First-principles data

| Compound | Space group | Case | Theory | Remark | Result | experiment |
|---|---|---|---|---|---|---|
| Se2S | P21 | -3.6% biaxial strain in the (001) plane | rev-vdW-DF2 | doubtful: it relaxed to a cell whose proportions differ from the given one's by over 8% | volume 24 Å3/atom | - |
| Zr4InBi | Cmmm | +1% biaxial strain in the (100) plane | DFT-PBEsol | - | volume 23 Å3/atom | - |
| Sn3GeO8 | Pmmm | -0.5% biaxial strain in the (010) plane | DFT-PBEsol | - | theoretical bandgap energy 0.8 eV | - |
| In₂NaBr₃ | C2/m | C2 ordering, 50% unlike pairs | SCAN | - | theoretical bandgap energy 2.3 eV | - |
| Al₃Pu | R-3m | +2.4% [11-20] uniaxial strain | DFT-PBEsol | not the ground state | net magnetic moment μ 1.4 μ_B/atom | - |
| UNi2Ge2 | I4/mmm | +1% biaxial strain in the (100) plane | DFT-PBEsol | - | unit-cell parameter c 9.687 angstrom; crystallographic density Dx 10.72 g/cm³; mean nearest-neighbour distance 2.482 angstrom; shortest center-to-vertex distance in the Ge coordination polyhedron 2.331 angstrom; maximum distance from Ge to its first-shell neighbors 2.449 angstrom; strain perpendicular to the (100) plane -1.229 % | unstrained UNi2Ge2 (ThCr2Si2 type, I4/mmm): a = 4.095, c = 9.478 Å |
| Pt5Zn3 | Cmmm | +2% uniaxial strain along [001] | DFT-r2SCAN | - | maximum distance from Pt to its first-shell neighbors 2.851 angstrom; average transverse strain -0.759 % | - |
| Al₄Cu₃La₂Mg | P-4m2 | biaxial ε∥ = -1.2%, (100) plane | DFT-r2SCAN | - | theoretical bandgap energy 0.0 eV | - |
| In7N3P3As | Imm2 | - | PET-OMAD-S (machine-learned potential) | - | VRH shear modulus G 33.68 GPa; aggregate Young's modulus Y (VRH) 89.24 GPa; Voigt-Reuss-Hill Poisson ratio ν_VRH 0.325; Vickers hardness HV from an empirical formula 5.086 GPa; polycrystalline P-wave velocity 4.761 km/s; vt (polycrystal) 2.426 km/s | - |
| Pb₄MgS₃Se₂ | I4/mmm | - | DFT-PBEsol | - | conduction-band effective mass 0.24 m_0 | - |
| NO₂ | P2₁/c | - | rev-vdW-DF2 | - | B0 11 GPa | NO2 (ionic nitrosonium nitrate, orthorhombic, Pna21): bulk modulus = 45.2 GPa (298 K, Birch-Murnaghan fit, extrapolated to zero pressure, X-ray diffraction compression) |
| Mn2AlB2 MAB phase | Cmmm | +1.2% biaxial strain in the (100) plane | optPBE-vdW | - | density of states within about 0.2 eV of the Fermi energy 0.541 states/eV per atom; electron spin polarization in an energy window around EF 33.80 %; max. atomic spin moment ms 0.424 Bohr magnetons; E(ε) − E(0) 3.140 meV per atom; average in-plane normal stress (+ tensile, − compressive) 4.204 GPa | unstrained Mn2AlB2 (Cmmm): ordered moment = 0.71 μB (for Mn, 1.6 K, neutron powder diffraction) |
| MnAgS₂ | R3m | - | DFT-PBEsol | - | volume 16 Å3/atom | - |
| CoGe2 | I4/mcm | - | DFT-HSE06 | - | theoretical bandgap energy 0.0 eV | CoGe2 (phase not stated): band gap = 0 eV (metallic, no gap) |
| Ta5Pd2 | I4/mmm | - | WC | - | theoretical bandgap energy 0.0 eV | - |
| C₇H₁₃ClN₂O₅ | P2₁/c | - | DFT (LDA) | - | conduction-band effective mass 3.63 m_0 | - |